DFT results

As measured, Ge (Fd-3m) has a volume of 22.64 Å³/atom (298 K, diffraction). When hexagonal-diamond Ge (P63/mmc) is calculated with GGA-PBEsol, the volume is 22.9 Å³ per atom.
In experiments on VO2 (P42/mnm), the volume is 9.77 Å³/atom (diffraction). We ran vdW-DF on rutile VO2 (P42/mnm) and found that its volume is 10.2 Å³ per atom.